Simulation summary

| compound | space group | system | theory | remark | result | experiment |
|---|---|---|---|---|---|---|
| Sn3GeO8 | Pmmm | Bi substituting for Sn (site 2 of 3), 1 in 6 | r2SCAN | - | theoretical widest band gap in the vicinity of the Fermi level 0.936 eV; theoretical E_LUMO − E_HOMO 0.000 eV | - |
| alpha-cristobalite-like carbon dioxide | - | neutral native carbon interstitial (C_{i}), 24-atom cell | PBEsol | - | theoretical widest band gap in the vicinity of the Fermi level 3.188 eV; theoretical E_LUMO − E_HOMO 3.188 eV | - |
| Pb4CdSnTe6 | P-3m1 | - | PBE0 | - | theoretical widest band gap in the vicinity of the Fermi level 1.489 eV; theoretical E_LUMO − E_HOMO 1.489 eV | - |
| ordered Ba0.5Sr0.5FI | P2_1/m | fluorine-site sulfur (S_{F}) (next to 1 Ba, 2 F and 2 Sr), 1 in 8 | PBEsol | - | theoretical widest band gap in the vicinity of the Fermi level 2.466 eV; theoretical E_LUMO − E_HOMO 0.732 eV | - |
| TiSnS3Se | P3m1 | neutral missing sulfur atom (v_{S}) (site 1 of 3), under +1.6% of biaxial strain in the (0001) plane, 24-atom cell | PBE0 | doubtful: the cells may differ in a second way, such as a distortion that only some of them made, so their differences needn't come from the stated change | theoretical widest band gap in the vicinity of the Fermi level 1.614 eV; theoretical E_LUMO − E_HOMO 1.614 eV | - |
| SnSeO4 | Pnma | tin-site indium (In_{Sn}), 1 in 4 | HSEsol | doubtful | theoretical widest band gap in the vicinity of the Fermi level 1.296 eV | - |
| Ga3Al3AsSb5 | P1 | - | r²SCAN+D3(BJ)-ATM | - | theoretical widest band gap in the vicinity of the Fermi level 0.215 eV; theoretical E_LUMO − E_HOMO 0.215 eV | - |
| Mg4AsCl5 | P31m | - | PBE0@PBE | - | theoretical widest band gap in the vicinity of the Fermi level 4.300 eV; theoretical E_LUMO − E_HOMO 4.300 eV | - |
| boron nitride | - | 2D sheet | PBEsol | - | theoretical widest band gap in the vicinity of the Fermi level 4.643 eV; theoretical E_LUMO − E_HOMO 4.643 eV | - |
| ordered Cd0.75Zn0.25Se | P3m1 | - | HSE06@PBE | - | theoretical widest band gap in the vicinity of the Fermi level 1.354 eV; theoretical E_LUMO − E_HOMO 1.354 eV | - |
| ordered In0.25Ga0.75N | Pm | gallium-site silicon (Si_{Ga}) (site 3 of 3), 16.7% Si | r2SCAN | - | theoretical widest band gap in the vicinity of the Fermi level 1.370 eV; theoretical E_LUMO − E_HOMO 0.000 eV | In0.25Ga0.75N (alloy, wurtzite, P63mc): band gap 2.71 eV (film, spectroscopic ellipsometry) |
| ordered Zn0.5Cd0.5Te | R3m | neutral missing tellurium atom (v_{Te}) (next to 3 Cd and 1 Zn), 28-atom cell | PBE0@PBE | - | theoretical widest band gap in the vicinity of the Fermi level 2.513 eV; theoretical E_LUMO − E_HOMO 2.513 eV | - |